Simulation summary

[r²SCAN] LuOs₂Si₂ [I4/mmm, no. 139]: average volume per atom = 16.3 Å³ per atom
[r²SCAN] TlNiAsO4 [R-3]: average volume per atom = 15.4 Å³ per atom
[PBEsol] CoIr₃ [I4/mmm, no. 139]: average volume per atom = 13.2 Å³ per atom
[r2SCAN+rVV10] pre-perovskite PbTiO₃ [I4/m, no. 87]: average volume per atom = 14.4 Å³ per atom [observed: volume = 14.65 Å³/atom (293 K, diffraction)]
[r²SCAN] RuIn₃ [P4₂/mnm, no. 136]: average volume per atom = 22.5 Å³ per atom
[r2SCAN+U] TlCuF₆ [R3̄, no. 148]: average volume per atom = 12.9 Å³ per atom
[r2SCAN+rVV10] Ni2In-type CaF2 [P63/mmc]: average volume per atom = 11.8 Å³ per atom [observed: CaF2 (Fm-3m): volume = 13.58 Å³/atom (diffraction)]
[r²SCAN] Sc₃Rh₅Si₂ [P4/mbm, no. 127]: average volume per atom = 15.6 Å³ per atom